Computed values

Ba2ZnSeO6 [Fm-3m], (001) in-plane biaxial strain of +2.4% by r²SCAN => D_calc 6.629 g/cc, average nearest-neighbour interatomic distance 2.049 Å, shortest center-to-vertex distance in the Ba coordination polyhedron 2.821 Å, longest Ba bond length in the first coordination shell 2.888 Å, strain component in the direction normal to (001) -2.991 %
Sb2Ga3BP6 [Pmm2] by r²SCAN => D_calc 4.312 g/cc, average nearest-neighbour interatomic distance 2.349 Å, unit-cell parameter a 3.698 Å, lattice parameter b 3.709 Å, lattice constant c 18.23 Å, Sb-site bond length averaged over the 4 nearest neighbours 2.663 Å
W2MoSi [Ama2] by r²SCAN => D_calc 13.85 g/cc, average nearest-neighbour interatomic distance 2.520 Å, unit-cell parameter a 4.926 Å, lattice parameter b 6.920 Å, lattice constant c 6.920 Å, W-site bond length averaged over the 14 nearest neighbours 2.849 Å
NaCuC2 [P4/mmm] by r²SCAN => D_calc 2.692 g/cc, average nearest-neighbour interatomic distance 1.757 Å, unit-cell parameter a 3.725 Å, lattice constant c 4.913 Å, Na-site bond length averaged over the 8 nearest neighbours 2.707 Å; vs experiment: a = 3.766 Å (X-ray powder diffraction)
InB3P3Sb [P3m1] by r²SCAN => D_calc 4.611 g/cc, average nearest-neighbour interatomic distance 2.091 Å, unit-cell parameter a 3.529 Å, lattice constant c 12.09 Å, B-site bond length averaged over the 4 nearest neighbours 2.131 Å
Hf2PdIn [P4/mmm] by r²SCAN => D_calc 12.26 g/cc, average nearest-neighbour interatomic distance 2.929 Å, unit-cell parameter a 3.089 Å, lattice constant c 8.203 Å, Pd-site bond length averaged over the 12 nearest neighbours 2.947 Å
ScCo2Al [Fm-3m] by PBEsol => D_calc 6.165 g/cc, average nearest-neighbour interatomic distance 2.551 Å, unit-cell parameter a 5.892 Å, Al-site bond length averaged over the 8 nearest neighbours 2.551 Å; vs experiment: a = 5.96 Å (L2_1)
WOI4 [I4/m] by r2SCAN+rVV10 => D_calc 6.344 g/cc, average nearest-neighbour interatomic distance 2.429 Å, unit-cell parameter a 9.880 Å, lattice constant c 3.794 Å, mean distance between the I site and its first-shell neighbors 2.695 Å
SrZrCu2 [P4/mmm] by r²SCAN => D_calc 6.003 g/cc, average nearest-neighbour interatomic distance 2.830 Å, unit-cell parameter a 3.440 Å, lattice constant c 7.151 Å, Cu-site bond length averaged over the 5 nearest neighbours 2.733 Å
LaLuPS [R3m] by r²SCAN => D_calc 6.703 g/cc, average nearest-neighbour interatomic distance 2.798 Å, unit-cell parameter a 4.023 Å, lattice constant c 19.98 Å, Lu-site bond length averaged over the 6 nearest neighbours 2.766 Å
Al4LaY [F-43m] by r²SCAN => D_calc 4.351 g/cc, average nearest-neighbour interatomic distance 2.992 Å, unit-cell parameter a 8.003 Å, Al-site bond length averaged over the 6 nearest neighbours 2.829 Å
Rb2CsNbSe4 [I-42m] by PBEsol => D_calc 3.277 g/cc, average nearest-neighbour interatomic distance 2.779 Å, unit-cell parameter a 7.593 Å, lattice constant c 12.52 Å, mean distance between the Se site and its first-shell neighbors 2.398 Å
Ge3Sn6C [R3m] by r²SCAN => D_calc 5.692 g/cc, average nearest-neighbour interatomic distance 2.505 Å, unit-cell parameter a 4.247 Å, lattice constant c 52.78 Å, mean distance between the Sn site and its first-shell neighbors 2.649 Å
AcLaTl2Se2S2 [P2/m] by HSE06 => D_calc 6.441 g/cc, average nearest-neighbour interatomic distance 3.051 Å, unit-cell parameter a 7.658 Å, lattice parameter b 4.420 Å, lattice constant c 8.028 Å, β angle of the conventional unit cell 109.0 degrees
LaIr3Ge2 [P6/mmm] by r²SCAN => D_calc 13.47 g/cc, average nearest-neighbour interatomic distance 2.639 Å, unit-cell parameter a 5.666 Å, lattice constant c 3.815 Å, Ge-site bond length averaged over the 6 nearest neighbours 2.513 Å
Cs2NaAsCl6 [Fm-3m] by r²SCAN => D_calc 3.300 g/cc, average nearest-neighbour interatomic distance 2.770 Å, unit-cell parameter a 10.51 Å, As-site bond length averaged over the 6 nearest neighbours 2.501 Å
LaCrO4 [I41/a] by PBEsol => D_calc 5.397 g/cc, average nearest-neighbour interatomic distance 1.832 Å, unit-cell parameter a 5.142 Å, lattice constant c 11.86 Å, mean bond length at the Cr site for 4-fold coordination 1.701 Å
Ba2SiAl [R3m] by PBEsol => D_calc 3.810 g/cc, average nearest-neighbour interatomic distance 2.956 Å, unit-cell parameter a 4.273 Å, lattice constant c 27.26 Å, Si-site bond length averaged over the 3 nearest neighbours 2.467 Å
Ba2AuAs [Fm-3m] by r²SCAN => D_calc 7.136 g/cc, average nearest-neighbour interatomic distance 3.457 Å, unit-cell parameter a 7.983 Å, As-site bond length averaged over the 8 nearest neighbours 3.457 Å
BaCu2P4 [I4/mmm] by r²SCAN => D_calc 4.861 g/cc, average nearest-neighbour interatomic distance 2.423 Å, unit-cell parameter a 6.620 Å, lattice constant c 6.054 Å, Cu-site bond length averaged over the 4 nearest neighbours 2.297 Å
Au3Ga2B [Pmm2] by r²SCAN => D_calc 12.56 g/cc, average nearest-neighbour interatomic distance 2.511 Å, unit-cell parameter a 2.768 Å, lattice parameter b 3.444 Å, lattice constant c 10.28 Å, mean distance between the Au site and its first-shell neighbors 2.772 Å
RbTlTe [R3m] by r²SCAN => D_calc 5.256 g/cc, average nearest-neighbour interatomic distance 3.342 Å, unit-cell parameter a 4.973 Å, lattice constant c 18.48 Å, Te-site bond length averaged over the 6 nearest neighbours 3.407 Å
Tl2SnPbS3 [Cm] by r²SCAN => D_calc 6.988 g/cc, average nearest-neighbour interatomic distance 2.733 Å, unit-cell parameter a 13.86 Å, lattice parameter b 4.136 Å, lattice constant c 6.925 Å, β angle of the conventional unit cell 95.88 degrees
RbKLiP [P63mc] by PBEsol => D_calc 2.135 g/cc, average nearest-neighbour interatomic distance 2.999 Å, unit-cell parameter a 4.706 Å, lattice constant c 13.17 Å, Li-site bond length averaged over the 3 nearest neighbours 2.717 Å